First-principles data

We ran WC on KSc2NbO6 [R3] and found that its E_form is -3.11 eV per atom.
When ordered Mg0.4Hg0.4Zn0.2Te [I-4m2] (+2% isotropic strain within the (001) plane) is calculated with DFT-r2SCAN, the lattice parameter a is 4.647 angstrom, the lattice constant c is 31.32 angstrom, the D_calc is 5.662 g cm⁻³, the average nearest-neighbour interatomic distance is 2.786 angstrom, the shortest Te–X distance (X in the first shell) is 2.716 angstrom and the longest Te–neighbour distance in the first coordination sphere is 2.855 angstrom.
We ran SevenNet-l3i5 (machine-learned potential) on PdIn6 [P4/mmm] and found that its volume is 25.4 A^3/atom.
We ran DFT-HSE06 on HfPdAgAl [P-43m] and found that its density of states within about 0.4 eV of the Fermi energy is 0.314 states/eV per atom.
We ran DFT-r2SCAN on AlBN2 [R3m] (on the lattice of GaBN2) (remark: without LO-TO splitting) and found that its highest phonon wavenumber at q = 0 (without LO–TO splitting) is 965 1/cm.
When ZrPdPb [F-43m] (lattice parameters set to TiPdPb values) is calculated with DFT-r2SCAN, the polycrystalline shear modulus in the Voigt-Reuss-Hill approximation is 63.74 GPa, the Hill Young's modulus EH is 170.1 GPa, the elastic tensor component C11 is 247.5 GPa, the elastic tensor component C12 is 133.1 GPa and the elastic tensor component C44 is 68.51 GPa.
We ran PET-MAD-S 1.6 (machine-learned potential) on ordered Cd0.5Hg0.5S0.75Se0.25 [Pm] (-2.25% isotropic strain within the (010) plane) and found that its strain-induced change in total energy is 6.181 meV atom⁻¹ and its mean biaxial stress (tension positive) is -1.669 GPa.
When ThSi2-type YSi2 [I41/amd] is calculated with r²SCAN+SOC, the volume is 19.2 A^3/atom. In experiments on YSi2 (P6/mmm), the volume is 17.71 Å³/atom (diffraction).
When magnesium orthotitanate (Mg2TiO4) [Imma] (external pressure of 16 GPa) is calculated with mBJ, the calculated Eg is 4.50 eV.
When K2ZnCl2Br2 [I4/mmm] is calculated with DFT-HSE06, the calculated Eg^dir is 4.219 eV.
We ran DFT-r2SCAN on Sc4CoCu2Ga [R-3m] (biaxially strained by +2.4% in the (10-10) plane, cell otherwise fixed) and found that its density of states within about 0.2 eV of the Fermi energy is 0.608 states/eV per atom and its mean biaxial stress (tension positive) is 4.926 GPa.
We ran DFT-HSE06 on Ta2Nb7 [C2/m] (external pressure of 6 GPa) and found that its density of states within about 0.2 eV of the Fermi energy is 1.090 states/eV per atom.
We ran DFT-r2SCAN on CaWSe4 [I4_1/a] and found that its volume is 28.2 A^3/atom.
We ran r²SCAN+SOC on PtPd4Cu3 [Pmmm] (lattice parameters set to PtAu4Cu3 values) and found that its calculated Eg is 0.00 eV.
When Co4Pd3 [C2/m] (moments aligned ferromagnetically) is calculated with DFT-PBEsol, the volume is 12.4 A^3/atom.
We ran DFT-r2SCAN on PdTe [F-43m] and found that its D_calc is 7.216 g cm⁻³, its average nearest-neighbour interatomic distance is 2.596 angstrom, its lattice parameter a is 5.995 angstrom and its minimum Pd–neighbor distance d_min is 2.596 angstrom. Experimentally, PdTe (kotulskite, nickeline type, P63/mmc) has a density of 9.18 g/cm³.
We ran DFT (LDA) on Ir12Co2Ni [I4/m] and found that its calculated Eg is 0.00 eV.
When Au7Mn2 [P-31m] is calculated with SevenNet-l3i5 (machine-learned potential) (remark: not the ground state; without LO-TO splitting), the highest phonon wavenumber at q = 0 (without LO–TO splitting) is 189 1/cm.
We ran DFT-r2SCAN on VCoSb [F-43m] (spins up-up-down-down) and found that its net spin moment is 0.00 μB/atom. In the lab, VCoSb (C1_b half-Heusler, F-43m) shows a saturation moment per atom of 0.06 μB.
We ran DFT-r2SCAN on palladium (Pd) [Fm-3m] and found that its volume is 15.1 A^3/atom. As measured, it has a volume of 14.75 Å³/atom (diffraction).
When CaSn2Te3 [P-3m1] (+1% biaxial strain in the (0001) plane) is calculated with DFT-PBEsol, the hole conductivity effective mass (directional harmonic mean) is 0.126 m0, the strain-induced change in total energy is 1.068 meV atom⁻¹ and the mean biaxial stress (tension positive) is 0.609 GPa.
We ran MACE-MPA-0 (machine-learned potential) on ordered InCuHfSe2.5S0.5 [Pm] (+1.5% axial strain in the [100] direction) and found that its strain-induced change in total energy is 0.462 meV atom⁻¹ and its axial stress under uniaxial loading (tensile positive) is 0.406 GPa.
When CrN [I4/mmm] (-2% uniaxial strain along [100]) is calculated with DFT-PBEsol, the lattice constant c is 4.064 angstrom, the D_calc is 6.550 g cm⁻³, the average nearest-neighbour interatomic distance is 2.030 angstrom, the shortest Cr–X distance (X in the first shell) is 2.030 angstrom, the longest Cr–neighbour distance in the first coordination sphere is 2.032 angstrom and the average transverse strain is 0.575 %. Experiment gives unstrained CrN (fcc, Fm-3m) a density of 6.12 g/cm³.
We ran DFT-PBEsol on uranium antimonide (USb) [P6_3/mmc] (relaxed from the NiAs structure type) and found that its net spin moment is 1.32 μB/atom.
When InAl3P3N [Pmm2] is calculated with GFN1-xTB (tight binding), the volume is 20.2 A^3/atom.
When Ta2HfS2Se4 [P3m1] (external pressure of 1 GPa) is calculated with r²SCAN+D3(BJ), the change in cell volume is -2.535 %.
We ran AM05 on R-Nb2O5 [C2/m] and found that its hole conductivity effective mass (directional harmonic mean) is 1.970 m0.
When tin ditelluride (SnTe2) [P6_3mc] (+1.5% axial strain in the [0001] direction) is calculated with r²SCAN+D3(BJ), the density of states within about 0.2 eV of the Fermi energy is 0.345 states/eV per atom, the strain-induced change in total energy is 0.277 meV atom⁻¹ and the axial stress under uniaxial loading (tensile positive) is 0.226 GPa.
We ran LDA (VWN) on HfFeRhIn [F-43m] (on the lattice of HfFeRhAl) and found that its density of states within about 0.2 eV of the Fermi energy is 0.180 states/eV per atom, its mean carrier speed at the Fermi energy is 3.194 10⁵ m/s and its maximum local spin moment is 0.000 Bohr magnetons.
We ran vdW-DF2 on Ca2LuRuO6 [P4/mmm] and found that its net spin moment is 0.25 μB/atom.
We ran vdW-DF3-opt1 on CuIn3P2Te2 [P-4m2] (remark: doubtful: it includes the strain energy of another functional's geometry) and found that its E_form is -0.19 eV per atom.
When TiCoAgAl [I-4m2] is calculated with DFT-r2SCAN, the density of states within about 0.2 eV of the Fermi energy is 0.853 states/eV per atom and the mean carrier speed at the Fermi energy is 2.446 10⁵ m/s.